DFT results

compound; space group; system; functional; theoretical bandgap energy [eV]; measured
As₂K₃Na₂Rb; P3m1; under uniaxial strain of -3% in the [11-20] direction, other dimensions fixed; N12-SX; 0.70; -
CuIn₄Ni; P4/mmm; in the unit cell of NiAgIn₄; HSE12s+SOC; 0.00; -
Cd₅HgTe₈Zn₂; P3m1; -; MS0; 0.46; -
MgSe₂Zn; R3m; (0001) in-plane biaxial strain of +3%, no out-of-plane cell relaxation; SOGGA11-X; 4.15; -
Mg₂SeTe; R-3m; +1% uniaxial deformation along [1-100]; HSE; 1.12; -
GaLaSe₂; P2₁; -; HSE; 1.06; -
lead metastannate (PbSnO₃); Cmcm; -; GGA-PBEsol; 1.88; PbSnO3 (Fd-3m): band gap = 2.8 eV (powder, UV-vis diffuse reflectance)
L12 CoNi₃; Pm-3m; -; HISS; 0.00; -
AlBNP; P3m1; pressure: 5 GPa; HSE; 2.07; -
FrHgLiSe₂; I-4m2; -; mBEEF; 1.26; -
barium oxide (BaO); P6₃mc; -; GGA-PBEsol; 2.19; BaO (rocksalt, Fm-3m): band gap = 4.0 eV
CdCsSe₃Y; Cmcm; -; HSE; 3.10; optical gap = 2.54 eV (for light along the 11.1 Å axis, at an unstated temperature, by optical absorption, on a single crystal)